Calculated properties

According to r2SCAN, 15R-ZnS has a density of 4.133 g/cm³, a mean distance to the nearest neighbour of 2.333 Å, a lattice constant a of 3.809 Å, a lattice constant c of 46.74 Å and a shortest distance from Zn to another atom of 2.333 Å. In experiments on ZnS (R3m), a = 3.822, c = 46.79 Å (SiC-type polytype, c = 46.79 A). In experiments on ZnS (phase not stated), the density is 4.11 g/cm³ (Irtran-2).
At the r2SCAN level, Ti3V3MoMn (space group R-3, no. 148) shows a density of 6.396 g/cm³, a mean distance to the nearest neighbour of 2.431 Å, a lattice constant a of 6.662 Å, a lattice constant c of 18.13 Å and a mean distance from the Mn site to its 12 nearest neighbours of 2.716 Å.
At the PBEsol level, TiAlTa2O8 (space group P2, no. 3) shows a density of 7.447 g/cm³, a mean distance to the nearest neighbour of 1.924 Å, a lattice constant a of 4.580 Å, a lattice constant b of 5.537 Å, a lattice constant c of 4.967 Å and a β of the conventional cell of 91.36 °.
At the PBEsol level, LiFeSe2 (space group R-3m, no. 166) shows a density of 5.580 g/cm³, a mean distance to the nearest neighbour of 2.475 Å, a lattice constant a of 3.544 Å, a lattice constant c of 18.11 Å and a shortest distance from Fe to another atom of 2.399 Å.
According to r2SCAN, NaCu3S2 (space group R-3m) has a density of 4.718 g/cm³, a mean distance to the nearest neighbour of 2.441 Å, a lattice constant a of 3.891 Å, a lattice constant c of 22.37 Å and a mean distance from the S site to its 4 nearest neighbours of 2.446 Å.
At the PBEsol level, Fe5Al (space group C2/m, no. 12) (treated as non-magnetic) shows a density of 7.999 g/cm³ and a mean distance to the nearest neighbour of 2.390 Å.
At the PBEsol level, Zn2Al2N2SO (space group Pm, no. 6) shows a density of 4.215 g/cm³, a mean distance to the nearest neighbour of 1.933 Å, a lattice constant a of 5.466 Å, a lattice constant b of 3.239 Å, a lattice constant c of 5.806 Å and a β of the conventional cell of 91.96 °.
According to r2SCAN+D3(BJ), Nb2SiSTe (space group P3m1, no. 156) has a density of 5.982 g/cm³, a mean distance to the nearest neighbour of 2.571 Å, a lattice constant a of 3.590 Å, a lattice constant c of 9.290 Å and a mean distance from the Si site to its 6 nearest neighbours of 2.502 Å.
At the r2SCAN level, CaAu4Pt2 (space group I4/mmm, no. 139) shows a density of 15.53 g/cm³, a mean distance to the nearest neighbour of 2.790 Å, a lattice constant a of 6.904 Å, a lattice constant c of 5.464 Å and a mean distance from the Pt site to its 10 nearest neighbours of 2.815 Å.
At the PBEsol level, Mg2AuInS4 (space group Amm2, no. 38) shows a density of 4.422 g/cm³ and a mean distance to the nearest neighbour of 2.410 Å.
According to r2SCAN, CoAu5Al2Bi2 (space group P3m1) has a density of 11.96 g/cm³, a mean distance to the nearest neighbour of 2.629 Å, a lattice constant a of 4.272 Å, a lattice constant c of 13.31 Å and a mean distance from the Al site to its 11 nearest neighbours of 3.144 Å.
At the HSE06 level, PbZn3Se3Te (space group Pmm2, no. 25) shows a density of 5.650 g/cm³, a mean distance to the nearest neighbour of 2.552 Å, a lattice constant a of 4.206 Å, a lattice constant b of 8.726 Å, a lattice constant c of 6.149 Å and a mean distance from the Zn site to its 4 nearest neighbours of 2.552 Å.
At the PBEsol level, RuFe3Zn4 (space group P4/mmm, no. 123) shows a density of 8.884 g/cm³, a mean distance to the nearest neighbour of 2.526 Å, a lattice constant a of 3.040 Å, a lattice constant c of 10.72 Å and a mean distance from the Zn site to its 14 nearest neighbours of 2.699 Å.
At the PBEsol level, LiCd2InSe4 (space group I-42m, no. 121) shows a density of 5.081 g/cm³, a mean distance to the nearest neighbour of 2.567 Å, a lattice constant a of 6.030 Å, a lattice constant c of 11.91 Å and a mean distance from the Li site to its 4 nearest neighbours of 2.534 Å.
According to r2SCAN, AgHgAl2O4 (space group P-6m2, no. 187) has a density of 7.630 g/cm³, a mean distance to the nearest neighbour of 2.001 Å, a lattice constant a of 2.889 Å, a lattice constant c of 12.84 Å and a mean distance from the Hg site to its 2 nearest neighbours of 2.440 Å.
According to r2SCAN, Nb8Si (space group I4/mmm) has a density of 8.137 g/cm³, a mean distance to the nearest neighbour of 2.781 Å, a lattice constant a of 9.619 Å, a lattice constant c of 3.402 Å and a mean distance from the Nb site to its 12 nearest neighbours of 2.968 Å.
According to HSE06+D3, Si2H8N2 (space group P21/c, no. 14) has a density of 1.179 g/cm³, a mean distance to the nearest neighbour of 1.250 Å, a lattice constant a of 5.351 Å, a lattice constant b of 6.171 Å, a lattice constant c of 8.678 Å and a β of the conventional cell of 114.9 °.
At the PBEsol level, Cu2FeAl (space group Fm-3m, no. 225) (remark: not the ground state) shows a density of 7.175 g/cm³, a mean distance to the nearest neighbour of 2.508 Å, a lattice constant a of 5.792 Å and a mean distance from the Cu site to its 8 nearest neighbours of 2.508 Å. Experimentally, Cu2FeAl (Fm-3m) has a = 5.905 Å (polycrystal, X-ray diffraction).
At the r2SCAN level, BiTe (space group Fm-3m, no. 225) (ε_biax = +0.75% in the (001) plane) shows a density of 8.159 g/cm³, a mean distance to the nearest neighbour of 3.226 Å, a shortest distance from Te to its first shell of neighbours of 3.226 Å, a longest distance from Te to its first shell of neighbours of 3.258 Å and a strain normal to the (001) plane of -0.256 %. When unstrained BiTe (tsumoite, P-3m1) is measured, the density is 8.16 g/cm³ (measured specific gravity).
According to r2SCAN, TlAlPAs (space group Cm, no. 8) has a density of 5.619 g/cm³, a mean distance to the nearest neighbour of 2.449 Å, a lattice constant a of 13.69 Å, a lattice constant b of 4.128 Å, a lattice constant c of 7.160 Å and a β of the conventional cell of 99.87 °.
At the r2SCAN level, MnRu3Co (space group I4mm, no. 107) (remark: not the ground state; doubtful) shows a density of 10.47 g/cm³, a mean distance to the nearest neighbour of 2.584 Å, a lattice constant c of 18.23 Å and a mean distance from the Ru site to its 8 nearest neighbours of 2.619 Å.
According to r2SCAN+rVV10, ZrSnSe4 (space group P2/m, no. 10) has a density of 5.550 g/cm³, a mean distance to the nearest neighbour of 2.693 Å, a lattice constant a of 6.186 Å, a lattice constant b of 3.801 Å, a lattice constant c of 6.695 Å and a β of the conventional cell of 91.88 °.
According to r2SCAN, InNaO (space group Pmmm, no. 47) (at 2.5 GPa) has a density of 5.414 g/cm³, a mean distance to the nearest neighbour of 2.245 Å and a mean distance from the Na site to its 2 nearest neighbours of 2.308 Å.
At the r2SCAN level, A15 V3Au (space group Pm-3n) (+2% uniaxial strain along [110]) shows a density of 10.16 g/cm³, a mean distance to the nearest neighbour of 2.492 Å, a shortest distance from V to its first shell of neighbours of 2.416 Å, a longest distance from V to its first shell of neighbours of 3.026 Å and a mean transverse strain of -0.699 %.
According to PBEsol, Na3BrI2 (space group Cc) has a density of 2.756 g/cm³, a mean distance to the nearest neighbour of 2.900 Å, a lattice constant a of 8.385 Å, a lattice constant b of 14.65 Å, a lattice constant c of 8.340 Å and a β of the conventional cell of 108.7 °.
At the r2SCAN level, LaGa3 (space group I4/mmm, no. 139) shows a density of 6.656 g/cm³, a mean distance to the nearest neighbour of 2.824 Å, a lattice constant a of 7.463 Å, a lattice constant c of 12.47 Å and a mean distance from the La site to its 12 nearest neighbours of 3.306 Å.
According to PBEsol, SnPb5S3Te3 (space group Cm) has a density of 7.731 g/cm³, a mean distance to the nearest neighbour of 2.940 Å, a lattice constant a of 22.57 Å, a lattice constant b of 4.352 Å, a lattice constant c of 7.548 Å and a β of the conventional cell of 108.8 °.
According to PBEsol, AgNaIn2Te4 (space group Amm2, no. 38) has a density of 5.206 g/cm³ and a mean distance to the nearest neighbour of 2.796 Å.
At the r2SCAN level, Cu2CdGeS2Te2 (space group P1, no. 1) shows a density of 5.452 g/cm³, a mean distance to the nearest neighbour of 2.405 Å, a lattice constant a of 7.019 Å, a lattice constant b of 7.038 Å and a lattice constant c of 8.175 Å.
According to PBEsol, Sn3Hg3Se5Te (space group P3m1) has a density of 8.152 g/cm³, a mean distance to the nearest neighbour of 2.905 Å, a lattice constant a of 4.173 Å, a lattice constant c of 19.99 Å and a mean distance from the Hg site to its 6 nearest neighbours of 2.907 Å.
According to r2SCAN, HfAlIr2 (space group Fm-3m, no. 225) has a density of 15.64 g/cm³, a mean distance to the nearest neighbour of 2.730 Å, a lattice constant a of 6.304 Å and a mean distance from the Al site to its 8 nearest neighbours of 2.730 Å.
At the HSE06 level, YScTl2Se4 (space group P2/m, no. 10) shows a density of 6.432 g/cm³, a mean distance to the nearest neighbour of 2.905 Å, a lattice constant a of 7.044 Å, a lattice constant b of 4.068 Å, a lattice constant c of 8.083 Å and a β of the conventional cell of 106.9 °.